DFT (r2SCAN) run on GaCr3N in P-4m2 finished: largest atom-resolved magnetic moment = 2.43 μ_B, magnetization = 0.00 T, absolute value of the spin polarization at EF = 0.0 %, energy gain of the FM state over the most stable alternative spin configuration = -235.5 meV per magnetic atom
r²SCAN+U run on Mn2LaCa2O7 in I4mm (remark: the magnetic order is undecided) finished: largest atom-resolved magnetic moment = 3.04 μ_B, magnetization = 0.57 T, absolute value of the spin polarization at EF = 100 %, energy gain of the FM state over the most stable alternative spin configuration = 3 meV per magnetic atom
r²SCAN+rVV10 run on In2PdCs3As3 in P-62m finished: enthalpy of formation = -0.5 eV per atom
r²SCAN+rVV10 run on tetragonal SnRhMn2 finished: largest atom-resolved magnetic moment = 3.85 μ_B, magnetization = 0.00 T, absolute value of the spin polarization at EF = 0.0 %, energy gain of the FM state over the most stable alternative spin configuration = -147 meV per magnetic atom; vs expt.: ordered moment 3.47 μB (inverse tetragonal Heusler, for Mn, 1.8 K, powder neutron diffraction), saturation moment per atom 0.4925 μB (inverse tetragonal Heusler, 1.8 K, SQUID magnetometry)
r²SCAN+U run on vanadium dioxide in Imma finished: largest atom-resolved magnetic moment = 0.86 μ_B, magnetization = 0.35 T, absolute value of the spin polarization at EF = 100 %
DFT (r2SCAN) run on CdZnC2O6 in R-3 finished: mass per unit volume = 4.77 g/cm³, E_coh = 5.02 eV per atom
DFT (r2SCAN) run on CrRu2Sb in Fm-3m finished: average volume per atom = 15 Å³ per atom
r²SCAN+rVV10 run on CoRb2Se2 in Ibam finished: enthalpy of formation = -1.0 eV per atom
r²SCAN+rVV10 run on Mn4P2Se in R3m finished: mass per unit volume = 4.30 g/cm³, E_hull (compound itself excluded from the hull) = 104 meV/atom, E_coh = 3.96 eV per atom, total DOS at the Fermi energy = 0.15 per eV per atom
DD-r²SCANH with spin-orbit coupling run on GaInTe2 in C2/m finished: DD-r²SCANH direct–fundamental gap difference Eg,dir − Eg = 0.09 eV
DFT (r2SCAN) run on Cs2AgYCl6 in Fm-3m finished: total magnetic moment per atom = 0.0 Bohr magnetons per atom
HSEsol run on Al2BeSe4 in R3m finished: computed VBM–CBM gap = 1.5 eV